Formula	Symmetry	System	Theory	Result	measured
Zn4N	Pm-3m	-	vdW-DF-cx	volume 13.9 Å³ per atom	-
hexagonal C1 Cd1 Zr2	P6<sub>3</sub>/mmc, #194	-	PET-OMat-S (machine-learned potential)	volume 18.5 Å³ per atom	-
As2O2Se	I4/mmm	-	DFT (r2SCAN)	volume 14.2 Å³ per atom	-
tetragonal Mo3 Nb5	P4/mmm, #123	under uniaxial strain of -2.4% in the [001] direction, other dimensions fixed	DFT (r2SCAN)	density of states within about 0.2 eV of the Fermi level 0.779 states/eV per atom; energy relative to the unstrained cell 11.87 meV/atom; uniaxial stress, positive in tension -8.956 GPa	-
monoclinic Al2 Co1 Sr1	P2<sub>1</sub>/m, #11	-	r2SCAN+rVV10	density of states within about 0.4 eV of the Fermi level 0.678 states/eV per atom	-
Sb8Se5STe6	Cm	-	rev-vdW-DF2	volume 29.5 Å³ per atom	-
monoclinic Br8 C10 N2	P2<sub>1</sub>/c, #14	-	r2SCAN+D3(BJ)	shortest distance from N to its first shell of neighbours 1.174 Å; longest distance from N to its first shell of neighbours 1.174 Å	-
tetragonal B1 Se4 Y5	I4/m, #87	-	DFT (r2SCAN)	volume 23.3 Å³ per atom	-
orthorhombic Al2 C2 Ta1	Immm, #71	at 3 gigapascals	WC	computed band gap 0.00 eV	-
Zr3MnAl3Si2	P-62m	-	r2SCAN+rVV10	energy of formation -0.62 eV per atom	-
TaPd7	C2/m	-	WC	density of states within about 0.2 eV of the Fermi level 0.673 states/eV per atom	-
CsNa2SbSe4	I-42m	+0.8% uniaxial strain along [100]	mBEEF	volume 34.8 Å³ per atom	-
monoclinic Al4 Ga2 In1 Sb10 Sc3	C2, #5	-	hybrid DFT (HSE06)	volume 31.7 Å³ per atom	-
orthorhombic B3 In3 N4 Sb2	Amm2, #38	-	rev-vdW-DF2	density of states within about 0.4 eV of the Fermi level 0.194 states/eV per atom	-
rhombohedral Ge2 Ni1 Pt1 Zr2	R3m, #160	-	DFT-PBEsol	elastic Debye temperature 359.8 K	-
akermanite dicalcium magnesium disilicate	-	-	SevenNet-0 (machine-learned potential)	bulk modulus 84 GPa	bulk modulus 93.5 GPa (powder, synchrotron X-ray diffraction)
trigonal Ac2 F2 Se1 Te1	P-3m1, #164	-	TASK	hole mass (harmonic mean over directions) 0.608 m_e	-
orthorhombic Ge6 Mo1 V2	C222, #21	-	DFT (r2SCAN)	lattice constant a 4.805 Å; lattice constant b 8.323 Å; lattice constant c 6.593 Å; density 7.981 g/cm³; mean distance to the nearest neighbour 2.584 Å	-
LaCuV2O7Cl	P4/mmm	-	DFT (r2SCAN)	computed band gap 0.00 eV	-
Ti2MnPt2CuIn2	P-4m2	-	DFT-PBEsol	volume 15.5 Å³ per atom	-
trigonal Pt2 S7 Se3 Zr3	P3m1, #156	-	r2SCAN+D3(BJ)	energy of formation -1.24 eV per atom	-
orthorhombic Au1 Cs1 Te3 U1	Cmcm, #63	-	DFT-PBEsol	longest distance from Au to its first shell of neighbours 2.765 Å	-
rhombohedral Bi2 Ga1 La1 O6	R3, #146	-	DFT-PBEsol	hole mass (harmonic mean over directions) 2.586 m_e; median energy of the optical transitions 5.813 eV	-
RhAgCuAl5	P3m1	-	DFT-PBEsol	energy of formation -0.31 eV per atom	-